First-principles data

With PBE, we obtain for tantalum(V) oxide (#12) (+2% (100) biaxial strain, out-of-plane dimension fixed) a CBM effective mass of 0.73 m_0.

As measured, LaGaO3 (perovskite, Pnma) has a density of 7.208 g/cm³ (from unit-cell volume). With PBEsol, we obtain for cubic lanthanum gallium oxide a density of 7.374 g/cm^3, a mean NN distance of 2.093 angstrom, a length of lattice vector a of 3.866 angstrom and a shortest interatomic distance involving Ga of 1.933 angstrom.

Calculations on CuBi2O6 (P42/mnm) with SevenNet-l3i5 (machine-learned potential) yield a heat of formation of -0.70 eV atom⁻¹.

Calculations on Li$_{7}$Se$_{6}$Ta (#146) with MACE-MPA-0 (machine-learned potential) yield a mean atomic volume of 20.6 Å^3/atom.

When ZrO2 (P21/c) is measured, the volume is 11.74 Å³/atom (diffraction). With PBEsol, we obtain for monoclinic ZrO2 (P21/c) a mean atomic volume of 11.6 Å^3/atom.

With optB88-vdW, we obtain for distrontium nitride (#166) a mean atomic volume of 29.0 Å^3/atom.

Calculations on CsCl-type MnV with PBE yield a mean magnitude of the group velocity on the Fermi surface of 4.966 10⁵ m/s.

With HSEsol, we obtain for HfSnO4 (Cmmm) a calculated energy gap of 3.74 eV.

Calculations on gallium orthophosphate (#82) with PBEsol yield a bulk modulus B$_{0}$ of 25 GPa.

Calculations on Fe$_{6}$NiPt (#123) with PBEsol yield a DOS near E$_{F}$ (about ±0.2 eV) of 0.994 states/eV per atom, a spin polarization near E$_{F}$ of -52.04 % and a largest local magnetic moment (spin contribution) of 2.682 Bohr magnetons.

As measured, unstrained TiO2 (rutile, P42/mnm) has a bulk modulus of 213.6 GPa (single crystal, 298 K, isothermal, ultrasonic). With PBE, we obtain for titania (#225) (fixed HfO$_{2}$ cell) a bulk modulus B$_{0}$ of 136 GPa.

With WC, we obtain for ordered Mg$_{0.75}$Zn$_{0.25}$O (#47) (under uniaxial strain of -1% in the [100] direction) a mean atomic volume of 9.5 Å^3/atom.

With GFN1-xTB (tight binding), we obtain for cubic aluminium arsenide (+1.5% (001) biaxial strain, out-of-plane dimension fixed) an energy relative to the unstrained structure of 4.249 meV/atom and an avg. in-plane stress (+ = tension) of 2.009 GPa.

With PET-OMat-S (machine-learned potential), we obtain for beta-copper(I) gallium oxide (-1.5% biaxial strain parallel to (100)) a lowest zone-centre optic mode frequency (negative when imaginary) of 56.73 cm^-1.

Calculations on CCr$_{2}$N$_{2}$Ta (#38) with PBE yield a density of 9.785 g/cm^3, a mean NN distance of 2.091 angstrom, a length of lattice vector a of 2.708 angstrom, a b-axis lattice constant of 8.405 angstrom, a unit cell dimension c of 4.847 angstrom and an average of the 6 shortest interatomic distances from the Cr site of 2.080 angstrom.

With r2SCAN, we obtain for N$_{5}$Ta$_{4}$Zr (#187) a heat of formation of -1.38 eV atom⁻¹.

Calculations on BrH$_{3}$Li$_{4}$O$_{3}$ (#11) with PW91 yield a heat of formation of -1.71 eV atom⁻¹.

Calculations on RuCS (Pmn21) (-1.2% biaxial strain in the (100) plane) with PBE yield a DOS near E$_{F}$ (about ±0.2 eV) of 0.249 states/eV per atom, an energy relative to the unstrained structure of 5.972 meV/atom and an avg. in-plane stress (+ = tension) of -6.456 GPa.

With PBE, we obtain for PtRu$_{5}$ (#187) (+1.5% (0001) biaxial strain, out-of-plane dimension fixed) a mean NN distance of 2.660 angstrom, a min. Ru–1NN distance of 2.624 angstrom and a maximum distance from Ru to its first-shell neighbors of 2.798 angstrom.

With SCAN, we obtain for CSi2O6 (C222) (remark: doubtful) a hole effective mass (harmonic mean over directions) of 2.485 m_0.

With r2SCAN+rVV10, we obtain for PbZnTe2 (R-3m) a DOS near E$_{F}$ (about ±0.2 eV) of 0.127 states/eV per atom.

With r2SCAN, we obtain for ordered AuAsS$_{1.5}$Te$_{0.5}$Se (#8) (remark: doubtful: it includes the strain energy of another functional's geometry) a heat of formation of 0.05 eV atom⁻¹.

With PET-MAD-S 1.6 (machine-learned potential), we obtain for La$_{2}$NP (#166) (-4.5% biaxial strain parallel to (0001)) an energy relative to the unstrained structure of 46.98 meV/atom and an avg. in-plane stress (+ = tension) of -8.305 GPa.

With PBEsol, we obtain for AsO$_{6}$Pb$_{2}$Ta (#38) a heat of formation of -1.71 eV atom⁻¹.

In the lab, CaMnO3 (perovskite, Pnma) at ambient pressure shows an ordered moment of 2.6 μB (for Mn, neutron diffraction). With mBJ, we obtain for calcium manganate (#221) (at a pressure of 2.5 GPa) a largest local magnetic moment (spin contribution) of 2.450 Bohr magnetons.

Calculations on ordered WS$_{0.75}$Se$_{1.25}$ (#156) (+2% biaxial strain parallel to (0001)) with PBE+D3(BJ) yield a length of lattice vector a of 3.296 angstrom, a unit cell dimension c of 24.89 angstrom, a density of 8.697 g/cm^3, a mean NN distance of 2.486 angstrom, a min. Se–1NN distance of 2.538 angstrom and a maximum distance from Se to its first-shell neighbors of 2.547 angstrom.

With PET-OMat-S (machine-learned potential), we obtain for CdCrS$_{2}$ (#160) a lowest zone-centre optic mode frequency (negative when imaginary) of 40.26 cm^-1.

Calculations on Al$_{2}$GaSb$_{3}$ (#9) with PBEsol yield a mean atomic volume of 29.1 Å^3/atom.

Experiment gives unstrained SrHfO3 (cubic perovskite, Pm-3m) a band gap of 6.1 eV. Calculations on tetragonal SrHfO3 (I4/mcm) (+2.25% uniaxial strain along [100]) with PBE yield a calculated energy gap of 3.93 eV.

Calculations on ordered Hf$_{0.4}$Zr$_{0.6}$O$_{2}$ (#139) (-1% biaxial strain parallel to (001)) with PET-OMAD-S (machine-learned potential) yield an energy relative to the unstrained structure of 4.270 meV/atom and an avg. in-plane stress (+ = tension) of -6.486 GPa.

With PBE, we obtain for CaFeNbO$_{6}$Sr (#216) (remark: not the ground state) a heat of formation of -2.47 eV atom⁻¹.

Calculations on RuCoIrPtSi8 (Pmm2) (+2.4% biaxial strain in the (001) plane, other dimensions held) with PET-OMat-S (machine-learned potential) yield an energy relative to the unstrained structure of 18.15 meV/atom and an avg. in-plane stress (+ = tension) of 7.619 GPa.